{"compound": "WV9", "space_group": "P2_1/m, no. 11", "method": "r2SCAN+SOC", "DOS near E_F (about ±0.4 eV) [states/eV per atom]": 1.441}
{"compound": "GaIn6P7", "space_group": "Imm2, no. 44", "system": "Cd(In) center (site 3 of 3), substitution level 1/12", "method": "DFT-r2SCAN", "unit-cell edge length a [Å]": 4.113, "cell parameter along the b axis [Å]": 28.97, "lattice constant c [Å]": 5.842, "average distance from the dopant site to its 4 nearest neighbors [Å]": 2.555, "relative change in volume per atom [%]": -0.211}
{"compound": "CdPb3Se3Te", "space_group": "R3m, no. 160", "system": "Pb(Te)⁰ center, simulation box of 32 atoms", "method": "TASK", "total spin magnetic moment of the cell [μ_B]": 1.992, "maximum site-projected spin moment [μ_B]": 0.455}
{"compound": "In2B2PAs3", "space_group": "Cm, no. 8", "method": "PET-OMat-S (machine-learned potential)", "remark": "without LO-TO splitting", "highest-frequency Γ mode without LO–TO splitting [cm⁻¹]": 593}
{"compound": "V2TiSe6", "space_group": "C2/m, no. 12", "system": "isolated sheet, 1-layer", "method": "HISS", "remark": "doubtful: the cells may be in different spin or electronic states, so their differences needn't come from the stated change", "maximum site-projected spin moment [μ_B]": 1.827}
{"compound": "CsCl-type TlLa", "lab value": "volume 30.49 Å³/atom (diffraction)", "method": "PET-OMAD-S (machine-learned potential)", "atomic volume [Å3/atom]": 29.8}
{"compound": "Cu3Ni2Mg", "space_group": "C2/m, no. 12", "system": "Zn(Cu) center, substitution level 1/18", "method": "DFT-PBEsol", "unit-cell edge length a [Å]": 8.838, "cell parameter along the b axis [Å]": 5.115, "lattice constant c [Å]": 6.933, "average distance from the dopant site to its 12 nearest neighbors [Å]": 2.582, "relative change in volume per atom [%]": 0.549}
{"compound": "Zn2Co3Nb2(0001) surface", "space_group": "R-3m, no. 166", "system": "6.3 Å thick layer", "method": "DFT-PBEsol", "mean distance to the closest neighbouring atom [Å]": 2.461, "slab thickness between the outermost nuclei [Å]": 4.972, "smallest interatomic separation [Å]": 2.443}
{"compound": "MnAgLi2Cl6", "space_group": "P1, no. 1", "system": "Va(Cl)⁰ center (site 3 of 6), 30-atom supercell, elemental reference states", "method": "DFT-PBEsol", "formation enthalpy [eV]": 1.43}
{"compound": "Sc6PAs5(010) surface", "space_group": "C2/m, no. 12", "system": "17.1 Å thick layer", "method": "HISS", "remark": "doubtful: it includes the strain energy of another functional's geometry", "surface energy [J/m2]": 1.53}
{"compound": "AlGa3In3P7", "space_group": "R3m, no. 160", "system": "Cd(In) center (site 3 of 3), substitution level 1/9", "method": "DFT-PBEsol", "remark": "doubtful: it relaxed to a cell whose proportions differ from the given one's by over 8%", "total spin magnetic moment of the cell [μ_B]": 0.414, "maximum site-projected spin moment [μ_B]": 0.038}
{"compound": "Ba2SbSnP(100) surface", "space_group": "P2_1/m, no. 11", "system": "14.7 Å thick layer", "method": "N12-SX", "calculated electronic band gap [eV]": 0.59}
{"compound": "Mg2Si(100) surface", "space_group": "P4/nmm, no. 129", "system": "10.3 Å thick layer", "method": "DFT-HSE06", "remark": "doubtful: it includes the strain energy of another functional's geometry", "surface energy [J/m2]": 0.82}
{"compound": "stannite SnZnCu2Se4", "system": "Rh(Cu) center, 10% Rh-doped", "method": "DFT-HSE06", "calculated HOMO-LUMO gap [eV]": 0.180, "total spin magnetic moment of the cell [μ_B]": 2, "maximum site-projected spin moment [μ_B]": 1.353}
{"compound": "antiferrodistortive TiSrO3", "system": "Se(O) center (4-fold site), substitution level 1/24", "lab value": "undoped TiSrO3 (perovskite, I4/mcm): band gap 3.22 eV (single crystal, 8 K, photoluminescence)", "method": "DFT-HSE06", "calculated largest gap near E_F [eV]": 2.856, "calculated HOMO-LUMO gap [eV]": 2.856}
{"compound": "GaGe2Bi", "system": "(110) film, about 8 Å thick, with Sb for the outermost Bi", "method": "MS-B86bl", "DOS near E_F (about ±0.2 eV) [states/eV per atom]": 0.195}